DFT results

crystal	space group	case	functional	remark	result	lab value
Nb31WGe15B	Cm	-	r2SCAN meta-GGA	-	computed VBM–CBM gap 0.00 eV	-
CoTe3	Pnnm	-	r2SCAN meta-GGA	-	shear elastic modulus 39 GPa; E 96 GPa	-
(011) In3Li3Se4SiTe4 surface	P2, No. 3	-	r2SCAN+rVV10	-	surface energy 0.49 J/m^2	-
AsSSi	Pnna, No. 52	-	HSE06+D3	-	computed lowest direct bandgap 3.13 eV; computed SOC-corrected band gap 2.81 eV; density ρ 3.46 g cm⁻³; energy relative to competing phases 4 meV/atom	-
SiTe2Ti2	R-3m, No. 166	-	r2SCAN+rVV10	-	formation energy from the elements -0.69 eV atom⁻¹	-
NiBe	Cmcm	-	r2SCAN meta-GGA	-	bulk modulus 190 GPa	-
Co2Mg4O8Ti	I4/mmm, No. 139	-	r2SCAN meta-GGA	-	site magnetic moment (max.) 2.50 μB; saturation magnetic polarisation Js 0.00 T; energy advantage of parallel spin alignment over the best alternative arrangement -130 meV per magnetic atom	-
CsGaO8Se2	R-3, No. 148	-	G₀W₀@r2SCAN	-	computed Eg (G0W0) 6.68 eV	-
NdO6SbTi	P-1, No. 2	gap: HSE06, wavelength: 589, thickness: 500	r2SCAN with independent particles and HSE06's gap, where absorption reaches 1 per μm	0.42 eV above the gap	E(α = 1 μm⁻¹) 4.76 eV	-
O5PbSi2	Pnma, No. 62	-	r2SCAN meta-GGA	-	volume 15.8 Å^3/atom	-
Sr2Si5N8	Cc	-	r2SCAN+rVV10	-	computed VBM–CBM gap 3.62 eV	Sr2Si5N8 (Pmn21): optical gap 4.68 eV (at an unstated temperature, by diffuse reflection, on a powder)
Sc2SrTe4	Pnma, No. 62	-	HSE06 hybrid DFT	-	computed lowest direct bandgap 1.08 eV; computed SOC-corrected band gap 0.84 eV	-
O4PbZn2	P4122, No. 91	Li-for-Zn substitution (Li_Zn)	r2SCAN+rVV10, against HSE06's band edges	-	depth of the donor charge transition level from the CBM 1.24 eV; acceptor transition level relative to the valence band maximum 0.71 eV; deepest defect level measured from the nearest band edge 0.71 eV	-
AlTaN2	P63/mmc	-	HSE06 hybrid DFT	-	computed lowest direct bandgap 2.20 eV; computed SOC-corrected band gap 1.61 eV	-
Ba16Cu7HfO48Te7Th	Amm2, No. 38	-	r2SCAN+U	-	volume 14.0 Å^3/atom	-
In17Mo2O36PaTc	P1, No. 1	-	r2SCAN meta-GGA	-	formation energy from the elements -1.96 eV atom⁻¹	-
MgMo3F20	P-3	-	r2SCAN+U+rVV10	-	density ρ 3.74 g cm⁻³; energy relative to competing phases 46 meV/atom	-
B5N3O3	P-62m, No. 189	-	a fit to the RPA's screening (on r2SCAN's bands)	-	range-separation parameter of the model dielectric function 1.40 Å⁻¹	-
(11-22) MnSi4V surface	P6422, No. 181	treated as non-magnetic	r2SCAN meta-GGA	-	surface energy 2.00 J/m^2	-
AlLaN2	Pmmn, No. 59	treated as non-magnetic	r2SCAN+rVV10	-	formation energy from the elements -1.57 eV atom⁻¹	-
Bi7AsO12	Pm	-	r2SCAN meta-GGA	-	computed VBM–CBM gap 1.82 eV	-
B2Br4CdDy3FH8O2	P3, No. 143	-	HSE06 hybrid DFT	4f levels left out	computed lowest direct bandgap 4.68 eV	-
(100) Br6Cs2NaY surface	I4/m, No. 87	-	r2SCAN meta-GGA	-	surface energy 0.19 J/m^2	-
Fe8GaGe2	Immm, No. 71	-	r2SCAN meta-GGA	-	average vacancy-set energy 1.25 eV	-
CrV5F24	P-1	-	r2SCAN+rVV10	-	formation energy from the elements -3.06 eV atom⁻¹	-
Fe4O5	Cmcm	ion: O, by: vacancy, directions: 1	r2SCAN+U (on a learned potential's structures, which DFT didn't relax again where its forces were small, with any size correction from that potential's own relaxations)	-	O vacancy migration barrier along the lowest-energy path 0.55 eV	-
Cu5LiNb2S8	I-4m2, No. 119	-	r2SCAN meta-GGA	-	formation energy from the elements -0.81 eV atom⁻¹	-
Be2GeSiAs4	P21	-	r2SCAN+rVV10	-	E_coh per atom 3.88 eV atom⁻¹	-
CsTa3Si6N12	P-62m	compare: mixture	LDA against the same mixture relaxed again	-	formation energy with respect to competing phases (LDA) 9 meV/atom	-
(0001) CaGaGeTe2Y surface	R-3m, No. 166	-	r2SCAN+rVV10	-	surface energy 0.14 J/m^2	-
F7HfNi	P21, No. 4	-	HSE06 hybrid DFT	-	computed lowest direct bandgap 3.11 eV; computed SOC-corrected band gap 3.11 eV	-
Ge2S3Se	P2/c, No. 13	-	HSE06 hybrid DFT	-	computed lowest direct bandgap 1.87 eV	-